At the PBE level, silver antimonide (Ag3Sb) [Pmm2, orthorhombic] ((100) in-plane biaxial strain of -1%) shows an average volume per atom of 20.0 A^3/atom. When unstrained Ag3Sb (Pmm2) is measured, the volume is 18.69 Å³/atom (diffraction).
According to PET-OMAD-S (machine-learned potential), Te2MoO9 [P-3m1, trigonal] has an average volume per atom of 14.4 A^3/atom.
According to PBE+U, europium iron cobalt germanide (EuFe2Co2Ge2) [Pnnm, orthorhombic] has an average volume per atom of 15.2 A^3/atom.
According to SevenNet-l3i5 (machine-learned potential), magnesium zinc oxide (Mg3ZnO4) [Pm-3m, cubic] has an average volume per atom of 9.8 A^3/atom.
According to PBE, the Y-V-Rh-Al compound Y2V2Rh3Al7 [Cmcm, orthorhombic] has an average volume per atom of 16.7 A^3/atom.
According to optB88-vdW, hafnium zirconium oxide (Hf3ZrO8) [Cmmm, orthorhombic] (15 GPa) has an average volume per atom of 10.2 A^3/atom.
According to PBEsol, yttrium scandium aluminum oxide (Y2ScAlO6) [P-6m2, hexagonal] has an average volume per atom of 12.5 A^3/atom.
According to PBEsol, TiVO4 [I-4m2] (at 16 GPa) has an average volume per atom of 9.9 A^3/atom.
According to PBEsol, Ga3AsSb2 [I-4m2] (+3% biaxial strain in the (001) plane) has an average volume per atom of 27.4 A^3/atom.
According to PBEsol, hexagonal close-packed ruthenium metal has an average volume per atom of 13.5 A^3/atom. In the lab, it shows a volume of 13.57 Å³/atom (diffraction).
According to PBE+D3(BJ), InSbTe3 [R3m, rhombohedral] has an average volume per atom of 30.8 A^3/atom.
At the revTPSS level, TiMoN2 [P-3m1] shows an average volume per atom of 9.8 A^3/atom.
According to PBE, Cd2HgS2Se [Cm, monoclinic] has an average volume per atom of 27.6 A^3/atom.
According to r²SCAN, Ta2Nb2CN3 [I4/mmm, tetragonal] ((001) in-plane biaxial strain of -1.5%) has an average volume per atom of 10.6 A^3/atom.
At the PET-MAD-S 1.6+D3(BJ) (machine-learned potential) level, ZrSi3O8 [Fmm2, orthorhombic] (-2% uniaxial strain parallel to [001]) shows an average volume per atom of 20.2 A^3/atom.
According to r2SCAN+D4, Ga3Al2As4Sb [R3m, rhombohedral] has an average volume per atom of 23.7 A^3/atom.